Computed values

Compound & Space group & observed & Functional & Result \\
\hline
LiBiHf2O6 & C2/m & - & HSE06@PBE & computed smallest direct gap 4.305 eV \\
LaNi4Au & P-6m2 & - & MACE-MPA-0 (machine-learned potential) & elastic constant C44 54.50 GPa; Poisson's ratio (Hill average) 0.327; longitudinal speed of sound in a polycrystal 4.340 km/s; transverse speed of sound in a polycrystal 2.199 km/s; elastic Debye temperature 291.1 K \\
B1 hafnium(III) nitride & - & volume 11.53 Å³/atom (diffraction) & PBEsol & volume 11.3 Å³/atom \\
Ti9Nb & P-6m2 & - & PBEsol & volume 16.8 Å³/atom \\